Crystal; Space group; System; experiment; Functional; Remark; Result
monoclinic FeCo2Ni2(100); No. 12; 14.2 Å film; -; PBE; doubtful: it includes the strain energy of another functional's geometry; surface energy 2.8 J/m2
orthorhombic ZrSSe(110); No. 74; 10.7 Å film; -; SCAN; -; ionization potential 6.0 eV
Cd3S2Te; P3m1; neutral O interstitial, under -3% of biaxial strain in the (0001) plane (on the ordered crystal's own axes), 24-atom cell, from the pure elements; -; SevenNet-l3i5 (machine-learned potential); -; formation energy 0.6 eV
triclinic SiO2; No. 1; P dopant on an O site (site 6 of 8), 1 in 16; undoped SiO2 (phase not stated): band gap 8.8 eV (approximate value); HSE06@PBE; doubtful; calculated widest gap near the Fermi level 2.766 eV
rhombohedral Ga5PAs2Sb2; No. 160; -; -; PBEsol; -; lowest optical phonon at the zone centre (negative if imaginary) 35.72 cm⁻¹
PtSn; -; film, in (10-10) orientation,, about 7 Å thick, with Pb for the outermost Sn; -; LDA; -; work function 4.2 eV
MgZn2Al2Si3N8; Pm; -; -; LDA; -; "hole mass (harmonic mean over directions) 0.990 m_e; energy of mixing from Zn3Al2Si3N8 and Mg3Al2Si3N8 in the Pm structure 1.168 meV/atom"
orthorhombic Rb2Bi3; No. 69; neutral Bi vacancy (6-fold site), 30-atom cell, Bi-rich; -; LDA; doubtful: it includes the strain energy of another functional's geometry; formation energy 1.0 eV
In2TeS; -; atomically thin sheet; -; WC; doubtful; ionization potential 5.5 eV
SnGe2SeTe2; Cm; -; -; HSE06@PBE; -; calculated smallest direct gap 0.632 eV
InGa4P5; Cm; (010) surface, 5.8 Å film; -; PBEsol; -; electron affinity 5.0 eV
P-AuBr; -; -; "a = 4.296, c = 12.146 Å (diffraction); AuBr (phase not stated): density 7.9 g/cm³"; PBE+D3(BJ); -; "lattice constant a 4.188 Å; lattice constant c 12.41 Å; density 8.448 g/cm³; mean distance to the nearest neighbour 2.492 Å; mean spacing of the layers 6.207 Å"